Simulation summary

[DFT (PBE)] ordered Mg2BiBr0.5Cl0.5 (space group #10) (remark: doubtful: the cells may differ in a second way, such as a distortion that only some of them made, so their differences needn't come from the stated change): volume = 34.0 Å³/atom
[DFT (PBE)] layered perovskite Sr2MoO4 (space group I4/mmm): volume = 14.5 Å³/atom
[DFT (PBE)] α-aluminium trifluoride: volume = 11.6 Å³/atom; vs measured: volume = 10.90 Å³/atom (diffraction)
[DFT (PBEsol)] WIn6O12 (space group #148): volume = 12.3 Å³/atom; vs measured: volume = 12.19 Å³/atom (diffraction)
[vdW-DF-cx] ZnSiN2 (zinc silicon nitride) (space group #187): volume = 11.5 Å³/atom
[DFT (PBEsol)] Al5Rh2Ru3 (space group #123), +1% equibiaxial strain in (100): volume = 13.3 Å³/atom
[EAM (force field)] Al2AgCu2 (space group #166): volume = 15.0 Å³/atom
[GFN1-xTB (tight binding)] AgMo6S8 (space group #148), +1.5% [1-100] uniaxial strain (remark: doubtful: the cells may differ in a second way, such as a distortion that only some of them made, so their differences needn't come from the stated change): volume = 19.1 Å³/atom
[DFT (PBEsol)] TaNi3 (space group Fm-3m): volume = 12.1 Å³/atom; vs measured: TaNi3 (Pmmn): volume = 12.22 Å³/atom (diffraction)
[DFT-LDA] RbInS2 (space group I-42d), at 1.5 GPa: volume = 26.6 Å³/atom; vs measured: RbInS2 (C2/c) at ambient pressure: volume = 29.33 Å³/atom (diffraction)
[PET-OMat-S (machine-learned potential)] Ba3RuMn2O9 (space group R3m) (remark: doubtful): volume = 14.2 Å³/atom
[SevenNet-0 (machine-learned potential)] In3Mn6LiSb3 (space group #187): volume = 17.8 Å³/atom
[DFT (PBEsol)] PbSi3C2Ge2 (space group #38): volume = 17.0 Å³/atom
[DFT (r2SCAN)] NbHfC2 (space group #123), +0.8% equibiaxial strain in (100): volume = 11.9 Å³/atom
[PET-OMAD-S (machine-learned potential)] Fe2GeS2Se (space group #7), -2.4% [001] uniaxial strain: volume = 13.9 Å³/atom
[DFT (r2SCAN)] Ge3Sn (space group P21/m): volume = 25.8 Å³/atom